First-principles data

Calculations on a neutral interstitial Cu atom (Cu_i) in C3 Ge1 Si4 (Pmm2) (32-atom cell, μi = μi(pure element)) with PET-OMAD-S (machine-learned potential) yield a defect formation enthalpy ΔHf of 3.41 eV.
With AM05, we obtain for a 2D sheet of 2H-WSSe (layer number N = 1) (remark: doubtful) an E_vac − E_VBM of 5.71 eV.
With PBE+D3(BJ), we obtain for a 2D sheet of S2 Se2 Sn1 Zr1 (Pm) (3-layer) an average nearest-neighbor distance of 2.587 Å, a z_max − z_min of the atomic positions of 15.14 Å and a mean layer spacing of 5.953 Å.
Measurements on V (Im-3m) find a work function of 4.3 eV (bulk). Calculations on the (110) surface of V (Im-3m) (12.6 Å film) with DFT (PBE) yield a WF of 4.76 eV.
Calculations on the (110) surface of VFe2Co (P4/mmm) (8.1 Å film) with PW91 (remark: doubtful) yield a total magnetic moment per atom of 1.13 μB/atom.
Calculations on Ta substituting for Sn in ilmenite-type MgSnO3 (R-3) (1 in 8) with PW91 (remark: doubtful: it includes the strain energy of another functional's geometry) yield a ΔE_sub of -2.62 eV.
As measured, SrTiO3 (Pm-3m) has an electron affinity of 3.9 eV. Calculations on the (100) face of antiferrodistortive SrTiO3 (8.2 Å thin film) with DFT (PBEsol) yield an EA of 3.75 eV.
With DFT (PBE), we obtain for a neutral Ti-on-Hf antisite defect (TiHf) (site 1 of 4) in Hf4 S2 Se8 Ti1 (P3m1) (45-atom cell, μi = μi(pure element)) (remark: doubtful: it includes the strain energy of another functional's geometry) a defect formation enthalpy ΔHf of 0.77 eV.
With DFT (PBEsol), we obtain for the (111) face of L12 Au3Ag (Pm-3m) (4.7 Å thin film) (remark: doubtful) a WF of 5.29 eV.
Calculations on the (010) face of Ga1 In2 (Fmmm) (9.5 Å thin film) with DFT (PBEsol) yield a γ_surf of 0.45 J m⁻².
Measurements on S1 Se1 Sn1 (alloy, P-3m1) find a band gap of 1.59 eV (nanostructure, diffuse reflectance). With PBE0@PBE, we obtain for a 2D sheet of S1 Se1 Sn1 (P-3m1) (2-layer) a calculated bandgap of 2.24 eV.
With SevenNet-l3i5 (machine-learned potential), we obtain for HfTi3S7O (Amm2) a frequency of the highest optical mode at Γ in the computed cell of 466.3 1/cm.
With DFT (PBEsol), we obtain for Ge8 Ti1 W3 (Pm) a density of 10.40 g/cm3, an average nearest-neighbor distance of 2.587 Å, a unit-cell parameter a of 6.384 Å, a cell length b of 3.421 Å, a lattice constant c of 8.634 Å and a cell angle beta (conventional cell) of 90.05 degrees.
Calculations on a film with its surfaces parallel to the (100) planes of Ni1 Si2 Ti1 (slab thickness of about 8 Å, indexed in the ordered cell, Ti atoms nearest the surface replaced with Nb) with DFT (PBEsol) yield a WF of 4.44 eV.
Calculations on a neutral vacancy on the O sublattice (VO) (site 1 of 3) in theta-Al2O3 (C2/m) (30-site supercell, μ_Al at the Al-rich limit) with revPBE+D3 (remark: doubtful: it includes the strain energy of another functional's geometry) yield a defect formation enthalpy ΔHf of 1.63 eV.
With DFT-LDA, we obtain for a 2D sheet of Pt1 Se2 Te2 Ti1 (Pm) (layer number N = 1) a density of states N(E) averaged over approximately EF ± 0.2 eV of 0.324 states/eV per atom.
With HSE06@PBE, we obtain for a neutral N-on-Ga antisite defect (NGa) in Al2 Ga1 N3 (Cmc21) (24-site supercell) a calculated E_LUMO − E_HOMO of 1.474 eV.
Calculations on Al1 In1 N2 (P3m1) with DFT (PBE) yield an atomic volume of 13.2 Å³ per atom.
Calculations on the (100) face of MnP-type ZrTe (14.8 Å thin film) with PET-MAD-S 1.6 (machine-learned potential) yield a γ_surf of 1.30 J m⁻².
Calculations on GdGaO3 (C2/m) with SevenNet-0 (machine-learned potential) yield a modulus of rigidity (Hill average) of 40.02 GPa, a Hill-averaged Young's modulus of 109.4 GPa, a νH of 0.367, a polycrystalline P-wave velocity of 5.421 km/s, a S-wave velocity of the polycrystalline material of 2.487 km/s and a Debye temperature derived from elastic moduli of 345.3 K.
With r²SCAN+rVV10, we obtain for the (100) face of Al2 In2 Sr1 (Imm2) (7.1 Å thin film) a density of states N(E) averaged over approximately EF ± 0.2 eV of 0.547 states/eV per atom.
Calculations on the (11-20) face of Bi1 Sb1 (R3m) (11.1 Å thin film) with DFT (PBE) yield an E_vac − E_VBM of 4.22 eV.
Calculations on the (110) surface of VPtSi (F-43m) (4.1 Å film) with DFT-LDA yield a total magnetic moment per atom of 0.34 μB/atom.
Calculations on the (110) face of F1 H3 Na4 (P4/mmm) (4.7 Å thin film) with DFT (PBEsol) yield a γ_surf of 0.24 J m⁻².
Calculations on the (001) face of rocksalt SnP (Fm-3m) (22.4 Å thin film) with revPBE yield a density of states N(E) averaged over approximately EF ± 0.2 eV of 0.405 states/eV per atom.
With DFT (PBEsol), we obtain for a film with its surfaces parallel to the (0001) planes of Ge2 Ta1 (t ≈ 9 Å, outermost Ge atoms replaced with Si) a calculated bandgap of 0.00 eV.
With DFT (PBE), we obtain for the (110) face of Al1 Co2 Fe1 (Fm-3m) (4.0 Å thin film) (remark: doubtful: it includes the strain energy of another functional's geometry) a γ_surf of 2.24 J m⁻².
Calculations on Ge1 Si1 Sn2 (Cm) with DFT (PBEsol) (remark: doubtful) yield a mean magnitude of the group velocity on the Fermi surface of 8.474 10⁵ m/s.
With PBE+D3(BJ), we obtain for S4 Se4 Sn3 Ti1 (P3m1) a unit-cell parameter a of 3.679 Å and a lattice constant c of 23.62 Å.
Calculations on ZnCdGa4O8 (F-43m) with DFT-LDA yield a ΔEf of -2.08 eV/atom.
With EAM (force field), we obtain for Co3 Fe2 Ni2 Pt1 (R3m) (remark: doubtful: the cell and its end members may not have kept one structure) a mixing enthalpy with respect to R3m FeCo2Ni and R3m FePt2Ni of -21.47 meV atom⁻¹.
With DFT (PBE), we obtain for a neutral O vacancy (site 2 of 4) in LuScSi2O7 (C2) (33-atom cell, from the pure elements) (remark: doubtful: it includes the strain energy of another functional's geometry) a defect formation enthalpy ΔHf of 5.92 eV.